Computed values

With RPBE, we obtain for FeMnNi2 [#47] (-2% biaxial strain in the (100) plane) a net moment of 1.9 μB/atom.

Calculations on Bi2Ni [#157] with PBE yield a density of states within about 0.2 eV of the Fermi level of 0.431 states/eV per atom, a shear modulus (Hill average) of 15.00 GPa, a Young's modulus (Hill average) of 39.98 GPa, an elastic constant C11 of 85.98 GPa, an elastic constant C12 of 35.50 GPa and an elastic constant C13 of 24.27 GPa.

Calculations on GeN4Sn2 [#11] (+3% uniaxial strain along [001]) with PBEsol yield a volume of 15 Å³/atom.

Calculations on senarmontite (O3Sb2) (-0.5% biaxial strain in the (001) plane) with r2SCAN+D3(BJ) yield a mean electron mass of 0.56 m_e.

Calculations on RhPtO4 [Cmmm] (+1.5% uniaxial strain along [010]) with PBEsol yield a longest distance from Rh to its first shell of neighbours of 1.980 Å and a mean transverse strain of -0.248 %.

With LDA, we obtain for a two-dimensional (2D) nanosheet of GeSe (-1% biaxial strain in its plane) an electron affinity of 3.5 eV.

With PBEsol, we obtain for SnGeSi2O8 [Pm] a hole mass (harmonic mean over directions) of 1.405 m_e.

With PBE, we obtain for ReVZr [#74] a calculated band gap of 0.0 eV.

Calculations on Ge4PdPt3Ti4 [#215] with PET-MAD-S 1.6 (machine-learned potential) (remark: without LO-TO splitting) yield a top optical phonon of 284 cm-1.

Calculations on C2HfSi [#187] with rev-vdW-DF2 yield a calculated band gap of 0.0 eV.

Calculations on MgSeSrTe [#160] with revPBE+D3(BJ) yield a calculated band gap of 2.2 eV.

With PBE, we obtain for CPTiW [#187] (+1% uniaxial strain along [0001]) a volume of 13 Å³/atom.

Calculations on NbO2 [I41/amd] with LDA yield an energy of formation of -3.0 eV/atom. As measured, NbO2 (tetragonal, I41/a) has a formation enthalpy of -807 kJ/mol (298 K).

Calculations on ordered CdSe0.5Te0.5 [#160] (+1.2% biaxial strain in the (0001) plane) with PET-OMat-S+D3(BJ) (machine-learned potential) (remark: without LO-TO splitting) yield a top optical phonon of 172 cm-1.

With LDA, we obtain for BiInN4Sc2 [#123] (-2% biaxial strain in the (001) plane) a density of states within about 0.2 eV of the Fermi level of 0.128 states/eV per atom.

With PBEsol, we obtain for CdMg2O3 [#12] (-1.5% biaxial strain in the (100) plane) a longest distance from Cd to its first shell of neighbours of 2.366 Å and a strain normal to the (100) plane of 1.327 %.

Calculations on Nb3O8W [#10] with r²SCAN yield a shortest distance from Nb to its first shell of neighbours of 1.998 Å and a longest distance from Nb to its first shell of neighbours of 2.087 Å.

With SevenNet-0 (machine-learned potential), we obtain for SrY2Ta2O9 [I4/mmm] (at 4 GPa) a volume of 13 Å³/atom.

With PBE, we obtain for Ti2SiGe [Pmmm] (-0.5% biaxial strain in the (001) plane) a longest distance from Ge to its first shell of neighbours of 2.931 Å and a strain normal to the (001) plane of 0.678 %.

Calculations on Cr3B4 [Immm] (+2% biaxial strain in the (001) plane, other dimensions held) with PBE yield a mean distance to the nearest neighbour of 1.943 Å, a shortest distance from Cr to its first shell of neighbours of 2.146 Å and a longest distance from Cr to its first shell of neighbours of 2.352 Å.

Calculations on 51R-CSi [#160] (+1% biaxial strain in the (0001) plane) with MACE-MPA-0 (machine-learned potential) yield a volume of 11 Å³/atom. Experimentally, unstrained CSi (51-layer polytype, R3m) has a volume of 10.34 Å³/atom (diffraction).

Calculations on CuAuSn8 [C222] with SevenNet-0 (machine-learned potential) yield an energy of formation of 0.0 eV/atom.

With PBE, we obtain for bcc In a volume of 27 Å³/atom. In experiments on In (I4/mmm), the volume is 26.14 Å³/atom (diffraction).

Calculations on a sheet of Bi2Te3 (+2% biaxial strain in its plane) with PET-OMat-S+D3(BJ) (machine-learned potential) (remark: without LO-TO splitting) yield a top optical phonon of 138 cm-1.